DFT results

Task: estimate the WC result for cubic AlCoPtTa (#216).
Answer: calculated band gap 0.0 eV

Task: estimate the HSE03 result for monoclinic Hf4Ni2PdPtSi4 (#6).
Answer: calculated band gap 0.7 eV

Task: estimate the r2SCAN meta-GGA result for tetragonal Co2MnPd9 (#123).
Answer: bulk modulus 172 GPa

Task: estimate the HSE06 hybrid DFT result for tetragonal Cu2FeGa (#123) (on the lattice of FeNi2Ga).
Answer: density of states within about 0.2 eV of the Fermi level 0.387 states/eV per atom, spin polarisation near the Fermi level -39.60 % and largest spin moment on one atom 2.970 μB

Q: What does r2SCAN meta-GGA give for tetragonal BaNb7O9 (#123)?
A: The energy of formation is -2.5 eV per atom.

Q: What does HSE06+D3 give for C6H16O14 (P-1) (at 2 GPa)?
A: The volume is 7 Å³ per atom.
Experimentally, C6H16O14 (P-1) at ambient pressure has a volume of 7.50 Å³/atom (295 K, diffraction).

Q: What does DFT-LDA give for orthorhombic InMgRu (#38)?
A: The density of states within about 0.2 eV of the Fermi level is 0.436 states/eV per atom.

Q: What does r2SCAN meta-GGA give for hexagonal RbScTe2 (#194)?
A: The bulk modulus is 32 GPa.

Q: What does GGA-PBEsol give for tetragonal OsPd8 (#139) (remark: without LO-TO splitting)?
A: The top optical phonon is 211 cm⁻¹.

Task: estimate the HSE06 hybrid DFT result for trigonal Be3Hg5S7Se (#156).
Answer: calculated band gap 0.2 eV

Task: estimate the rSCAN result for Pb2ZrTiO6 (P4/mmm) (remark: doubtful).
Answer: mean electron mass 0.81 electron masses

Task: estimate the r2SCAN meta-GGA result for trigonal AgLi3Lu4Se8 (#164).
Answer: mean electron mass 0.51 electron masses

Q: What does PET-OMat-S (machine-learned potential) give for rhombohedral FeRh4Si2 (#166)?
A: The elastic constant C44 is 91.23 GPa, the Poisson's ratio (Hill average) is 0.322, the longitudinal speed of sound in a polycrystal is 5.818 km/s, the transverse speed of sound in a polycrystal is 2.983 km/s and the elastic Debye temperature is 413.6 K.

Q: What does r2SCAN meta-GGA give for tetragonal CoIrMn6 (#123)?
A: The density of states within about 0.2 eV of the Fermi level is 1.288 states/eV per atom.

Q: What does HSE06 hybrid DFT give for GaAl3P2Sb2 (Amm2) (-1% uniaxial strain along [001])?
A: The lattice constant a is 4.119 Å, the lattice constant b is 8.237 Å, the lattice constant c is 11.54 Å, the density is 3.870 g/cm³, the mean distance to the nearest neighbour is 2.470 Å and the shortest distance from P to its first shell of neighbours is 2.423 Å.

Q: What does GGA-PBEsol give for TiIr2Ga (I4/mmm)?
A: The elastic Debye temperature is 381.7 K.

Q: What does MACE-MPA-0 (machine-learned potential) give for rhombohedral B2In3P5 (#166) (remark: doubtful: it relaxed to a cell whose proportions differ from the given one's by over 8%)?
A: The energy of formation is 0.3 eV per atom.

Task: estimate the v2-sregTM result for trigonal CoNiP4W2 (#164) (at 1.5 GPa).
Answer: density of states within about 0.2 eV of the Fermi level 0.318 states/eV per atom

Task: estimate the r2SCAN0 result for triclinic C16Co2F24Se8 (#2) (on the lattice of C16Co2F24S8) (remark: doubtful: the run may have ended in a false, metastable or unconverged electronic or spin state).
Answer: calculated band gap 1.2 eV

Task: estimate the TM result for Nb (Fd-3m).
Answer: calculated band gap 0.0 eV
As measured, Nb (Im-3m) has a band gap of 0 eV (a metal, no gap).

Q: What does r2SCAN meta-GGA give for orthorhombic O9ScTa3 (#62)?
A: The density is 8.383 g/cm³, the mean distance to the nearest neighbour is 1.979 Å, the lattice constant a is 6.276 Å, the lattice constant b is 7.482 Å, the lattice constant c is 12.35 Å and the mean distance from the Sc site to its 9 nearest neighbours is 2.342 Å.

Task: estimate the HSE06 hybrid DFT result for triclinic BaCaHgP2 (#1) (P1 order with 64% unlike pairs) (remark: doubtful: it includes the strain energy of another functional's geometry).
Answer: energy relative to the Cmc21 order 72.80 meV/atom

Task: estimate the r2SCAN meta-GGA result for RbCdCl2Br (P4/mmm) (+1% uniaxial strain along [001]).
Answer: mean electron mass 0.24 electron masses

Task: estimate the DFT-LDA result for Au2SiSe3 (Cmc21) (remark: doubtful: it relaxed to a cell whose proportions differ from the given one's by over 8%).
Answer: energy of formation -0.1 eV per atom

Task: estimate the rev-vdW-DF2 result for CdI2-type vanadium(IV) telluride (-0.5% uniaxial strain along [0001]).
Answer: mean transverse strain 0.105 %

Task: estimate the GGA-PBEsol result for monoclinic Co16FeRu (#12).
Answer: energy of formation 0.1 eV per atom

Q: What does PET-OMat-S (machine-learned potential) give for rhombohedral CoGeSr2 (#160) (+2% uniaxial strain along [0001])?
A: The volume is 32 Å³ per atom.

Q: What does r2SCAN meta-GGA give for V6Ru7 (R-3m) (-0.75% uniaxial strain along [0001])?
A: The mean transverse strain is 0.279 %.

Task: estimate the MGGAC result for MoWPt4 (C2/m) (+1.6% biaxial strain in the (100) plane).
Answer: density of states within about 0.2 eV of the Fermi level 0.565 states/eV per atom

Task: estimate the PET-OMat-S (machine-learned potential) result for rhombohedral C5Hf4Ti (#166).
Answer: energy of formation -1.0 eV per atom

Task: estimate the GGA-PBEsol result for LaBi2 (P4/nmm).
Answer: density 9.693 g/cm³, mean distance to the nearest neighbour 3.274 Å, lattice constant a 4.651 Å, lattice constant c 8.818 Å and shortest distance from Bi to another atom 3.266 Å

Q: What does PET-OMat-S (machine-learned potential) give for WCo4Ga3 (P4/mmm)?
A: The energy of formation is -0.2 eV per atom.